Computed values

NaCuHgHfO4 [P-1]
functional: HSE06
calculated direct gap E_g^dir: 3.07 eV
theoretical density: 7.57 g/cc
formation energy ΔE_cp relative to the most competing phases: 121 meV per atom

LuY₃O₆ [R3̄, rhombohedral]
functional: HSE06
formation energy from the elements: -3.7 eV per atom

neodymium tantalate [P2₁/c, monoclinic]
functional: GW (G0W0@r²SCAN)
remark: 4f levels left out
calculated energy gap: 5.6 eV

Cs₂Ir₂PtGe₃ [Cmcm, orthorhombic]
functional: PBEsol
compression modulus: 36 GPa

LiCu₃ [Pmmn, orthorhombic]
functional: r2SCAN
theoretical density: 7.05 g/cc
formation energy ΔE_cp relative to the most competing phases: 33 meV per atom
E_coh: 3.31 eV per atom
Fermi-level density of states: 0.29 per eV per atom

Mo₂GeCAs [P3m1, trigonal]
functional: r2SCAN
volume: 15 Å³/atom

LiCa₃YMg₃SeS₇ [Pm, monoclinic]
functional: r2SCAN
volume: 23 Å³/atom

aluminum [P3̄m1, trigonal]
functional: r2SCAN
volume: 17 Å³/atom
measured: Al (Fm-3m): volume = 16.41 Å³/atom (diffraction)

MgCu₃ [R3̄m, rhombohedral]
functional: r2SCAN
volume: 14 Å³/atom

Ti₃C₂S₂ [R3̄m, rhombohedral]
functional: r2SCAN
magnetic moment: 0.0 μB per atom

B5CN4 [Pmma], (011) surface
functional: r2SCAN
vacuum work function: 5.2 eV

Rb2AgVSe4 [Fddd]
functional: r²SCAN+rVV10
formation energy from the elements: -1.0 eV per atom

Zr3CS4 [R-3m]
functional: r2SCAN
formation energy from the elements: -1.5 eV per atom

Ti₇Al₄Bi₂ [P2₁/m, monoclinic]
functional: r2SCAN
formation energy from the elements: -0.3 eV per atom

CsCaGaTe₃ (010) surface [Cmcm, orthorhombic]
functional: r²SCAN+rVV10
remark: about 1.6 eV more on a face of like energy
semilocal ionization energy: 2.71 eV
semi-local DFT electron affinity (EA): 1.73 eV

GeB₃O₆ [Pa3̄, cubic]
functional: r2SCAN
compression modulus: 8 GPa

InGaS3 [P61]
functional: evGW0
calculated energy gap: 3.7 eV
measured: band gap = 2.73 eV (imaging spectroscopic ellipsometry)

K₃GdBr₆ [P2₁/c, monoclinic]
functional: r2SCAN
remark: the magnetic order is undecided
magnetic moment: 0.7 μB per atom

Co4Ga3Ge [R-3m]
functional: r2SCAN
shear modulus μ: 82 GPa
elastic modulus (E): 215 GPa

NaLiNi₂Ga₃ (0001) surface [R3m, rhombohedral], NSP calculation
functional: r2SCAN
surface energy σ: 0.3 J m-2

Ba₃Hg(PF₆)₈ [Amm2, orthorhombic]
functional: r2SCAN
volume: 15 Å³/atom

SrLaTa₄N₈ [Amm2, orthorhombic]
functional: r2SCAN
formation energy from the elements: -1.4 eV per atom

NiRhPb3 [Pnma]
functional: r2SCAN
formation energy from the elements: 0.0 eV per atom

Cu₃AsS₄ [Pmn2₁, orthorhombic]
functional: r2SCAN
shear modulus μ: 37 GPa
elastic modulus (E): 96 GPa
measured: Cu3AsS4 (phase not stated): shear modulus = 47.5 GPa (298 K, ultrasound), Young's modulus = 132 GPa (298 K)

Ir₃₆Zn₃₆B (101̄0) surface [P3m1, trigonal], slab: large
functional: RPBE
Cl adsorption energy (RPBE): -0.72 eV
OH adsorption energy (RPBE): 0.31 eV
DFT-RPBE adsorption energy of atomic chlorine minus that of OH: -1.04 eV

molybdenum trioxide [R3c, rhombohedral], ion: O, by: vacancy, directions: 3
functional: r²SCAN+U (on a learned potential's structures, which DFT didn't relax again where its forces were small, with any size correction from that potential's own relaxations)
remark: here with no correction for the supercell's size
migration barrier E_m for 3D O diffusion by the vacancy mechanism: 0.46 eV

Hf12O23 [Cm], (001) surface
functional: r2SCAN
surface energy σ: 1.0 J m-2

ordered Cd₀.₂₅Zn₀.₇₅In₀.₅Al₀.₅AsS [Cmm2, orthorhombic]
functional: G0W0@r²SCAN (with r²SCAN's spin-orbit coupling added)
calculated G0W0+SOC direct band gap: 1.76 eV
calculated ΔE_g (direct minus fundamental, SOC-corrected G0W0): 0.00 eV

Cs₃YRu₄Si₂P₂ [P4/nmm, tetragonal]
functional: r²SCAN+rVV10
volume: 34 Å³/atom

Y₁₀HfN₁₂ [I4mm, tetragonal]
functional: r2SCAN
volume: 15 Å³/atom

HoNiSi₂ [Cmcm, orthorhombic]
functional: r2SCAN
volume: 16 Å³/atom

Ca₆HfO₈ [Cmmm, orthorhombic]
functional: HSE06
volume: 14 Å³/atom